monoclinic In2Sc2YN5 (space group C2/m) by PBE → calculated Eg 1.43 eV
CuPt-ordered Ga2PAs (space group R3m), (11-20) surface, 7.8 Å thick film by PBE → calculated Eg 1.21 eV [expt.: bulk Ga2PAs (alloy, F-43m): band gap = 2.0 eV (300 K)]
monoclinic SiGe (space group Pm) by HSE06 → calculated Eg 0.85 eV [expt.: Si0.5Ge0.5 (alloy, amorphous): optical gap = 1.45 eV (film, hydrogenated a-Si,Ge:H, about 50 at.% Ge, glow discharge, Tauc plot)]
hexagonal Bi2AuAgSr2 (space group P-6m2), (11-20) surface, 4.9 Å thick film by HSE06+D3(BJ) → calculated Eg 1.06 eV
tetragonal Bi2O2S (space group I4/mmm) by HSE06@PBE → calculated Eg 1.54 eV
monoclinic In6Se3Te2S (space group Cm), sheet, thickness 1 layer by HSE06@PBE → calculated Eg 2.25 eV
orthorhombic Ga2TeS (space group Pmn2_1) by GW (G0W0 from PBE) → calculated Eg 1.42 eV
tetragonal Zn2CdS2Se (space group I-4m2), (100) surface, 9.9 Å thick film by r2SCAN → calculated Eg 2.19 eV
monoclinic ScLuGe2O7 (space group C2) by PBE → calculated Eg 4.08 eV
monoclinic KSbSe2 (space group P2/c), (001) surface, 18.8 Å thick film by PBE → calculated Eg 1.08 eV
trigonal InScN2 (space group P3m1) by optB88-vdW → calculated Eg 1.50 eV
monoclinic TiSc2SiO7 (space group Cm) by PBEsol → calculated Eg 3.97 eV
orthorhombic Zr2SiGe (space group Pmn2_1), (100) surface, 9.6 Å thick film by PBEsol → calculated Eg 0.00 eV
Ga2O3, (100) film, ≈12 Å thick, Ga → Al substitution at the outermost Ga sites by RPBE → calculated Eg 2.60 eV
orthorhombic ZnMgO2 (space group Cmmm), (010) surface, 7.8 Å thick film by r2SCAN → calculated Eg 0.00 eV [expt.: Mg0.5Zn0.5O (alloy): band gap = 4.5 eV (film, metastable solid solution)]
tetragonal Au4Mn (space group I4/m) by LDA → calculated Eg 0.00 eV
tetragonal Mo2Ti2CN (space group I-4m2), (100) surface, 6.3 Å thick film by PBEsol → calculated Eg 0.00 eV
orthorhombic Cu2Ni (space group Immm), (010) surface, 7.0 Å thick film by PBEsol → calculated Eg 0.00 eV
rhombohedral AlYO3 (space group R-3c), (11-20) surface, 10.6 Å thick film by PBE0@PBE → calculated Eg 6.38 eV
InGa2P3 (space group P63mc), (10-10) surface, 3.4 Å film by AM05 → calculated Eg 2.03 eV
thortveitite-type V2Zn2O7 by PBE (remark: doubtful: it relaxed to a cell whose proportions differ from the given one's by over 8%) → calculated Eg 2.23 eV
Tl2O (space group R-3m), sheet, 1 layer by HSE06 → calculated Eg 1.38 eV
BiSbSe3, sheet by PBE → calculated Eg 0.64 eV
AlInPAs (space group I212121) by LAK → calculated Eg 2.02 eV
hexagonal Y2O3 (space group P-3m1), (11-20) surface, 11.0 Å thick film by HSE06@PBE → calculated Eg 4.23 eV [expt.: bulk Y2O3 (Ia-3): band gap = 5.8 eV]
rhombohedral ZnCdSSe (space group R3m), (11-20) surface, 4.1 Å thick film by PBEsol → calculated Eg 2.24 eV [expt.: Cd0.5Zn0.5S0.5Se0.5 (wurtzite, P63mc): band gap = 2.45 eV (film, 300 K, optical transmission)]
In2SeS (space group P63mc), sheet, 2 layers by PBE+D3(BJ) → calculated Eg 1.20 eV
trigonal Cd6S3TeSe2 (space group P31m) by r2SCAN → calculated Eg 0.95 eV
monoclinic Ga5InP6 (space group Cm), (010) surface, 11.7 Å thick film by PBEsol → calculated Eg 0.97 eV
alpha-MoO3 (space group Pnma), sheet, 2 layers by HSE06@PBE → calculated Eg 3.26 eV [expt.: bulk MoO3 (Pnma): band gap = 2.9 eV (direct)]
L10 PtFe (space group P4/mmm) by PBE → calculated Eg 0.00 eV
SiAl2 (space group P-3m1), (10-10) surface, 22.2 Å film by LDA (VWN) → calculated Eg 0.00 eV